PBE+D3(BJ) run on MgZn3O4 (space group P3m1), (11-20) surface, 6.5 Å film finished: ionization potential (IP) = 5.8 eV
PBE+D3(BJ) run on Ga2TeSe (space group P3m1), sheet, 2 layers (remark: doubtful) finished: ionization potential (IP) = 5.5 eV
PBEsol run on (10-10) trigonal Ga3AlIn2N6 surface (space group P31m, #157), 4.9 Å thick film finished: ionization potential (IP) = 5.2 eV
HSE06@PBE run on (10-10) trigonal Al5GaN6 surface (space group P31m, #157), 4.7 Å thick film finished: ionization potential (IP) = 6.3 eV
HSE06@PBE run on (110) BCT-zinc oxide surface, 13.7 Å thick film finished: ionization potential (IP) = 7.4 eV [expt.: ZnO (P63mc): ionisation energy 7.92 eV]
LDA run on BeSnP2, (110) film, about 10 Å thick (on the ordered crystal's own axes), with Sb for the outermost P finished: ionization potential (IP) = 4.8 eV
revTPSS run on (11-20) B4 magnesium selenide surface, 10.6 Å thick film finished: ionization potential (IP) = 6.3 eV
HSE06@PBE run on rhombohedral InGaS2 (space group R3m, #160), 2D slab, 2-layer (remark: doubtful) finished: ionization potential (IP) = 6.8 eV
LAK run on SnGeO4, (001) film, about 8 Å thick ({101} on the underlying tetragonal axes), with Se for the outermost O finished: ionization potential (IP) = 5.6 eV
TPSS run on (001) orthorhombic perovskite strontium zirconate surface (space group Pnma, #62), 8.6 Å thick film finished: ionization potential (IP) = 5.7 eV
HSE03 run on (100) tetragonal zirconium titanate surface (space group I-4m2, #119), 3.9 Å thick film finished: ionization potential (IP) = 8.1 eV
AM05 run on (11-20) trigonal GaAl2P3 surface (space group P3m1, #156), 3.9 Å thick film finished: ionization potential (IP) = 5.7 eV
LAK run on (010) orthorhombic SiGeO4 surface (space group Cmmm, #65), 6.2 Å thick film finished: ionization potential (IP) = 8.4 eV
PBEsol run on (110) zinc-blende indium nitride surface, 7.1 Å thick film finished: ionization potential (IP) = 5.4 eV
rev-vdW-DF2 run on 3R-MoS2 (space group R3m), sheet, 3 layers (remark: doubtful) finished: ionization potential (IP) = 5.5 eV [expt.: MoS2 (2H monolayer, P63/mmc): ionisation energy 6.02 eV (monolayer, UPS)]
r2SCAN+D3(BJ) run on rhombohedral SbInSeTe2 (space group R3m, #160), 2D slab, layer count 1 (remark: doubtful) finished: ionization potential (IP) = 5.0 eV
r2SCAN+rVV10 run on monoclinic TiSn3Se8 (space group P2/m, #10), 2D slab, 2-layer finished: ionization potential (IP) = 6.3 eV
PBE+D3(BJ) run on Ag3PS4 (space group Pmn21), (100) surface, 7.5 Å film finished: ionization potential (IP) = 5.7 eV
LDA run on α-PbO (space group P4/nmm), sheet, 4 layers finished: ionization potential (IP) = 4.5 eV
TPSS run on (010) orthorhombic LiSrSb surface (space group Pnma, #62), 9.5 Å thick film finished: ionization potential (IP) = 3.0 eV
LDA run on rhombohedral Sb2SeTe2 (space group R3m, #160), 2D slab, layer count 1 (remark: doubtful) finished: ionization potential (IP) = 5.2 eV
optB86b-vdW run on ScInN2 (space group I41/amd), (001) surface, 9.1 Å film finished: ionization potential (IP) = 4.0 eV
PBE run on (10-10) hexagonal MgZnSe2 surface (space group P63mc, #186), 10.8 Å thick film finished: ionization potential (IP) = 5.8 eV
PBE0 run on (11-20) rhombohedral ScCdInO4 surface (space group R3m, #160), 6.8 Å thick film finished: ionization potential (IP) = 6.9 eV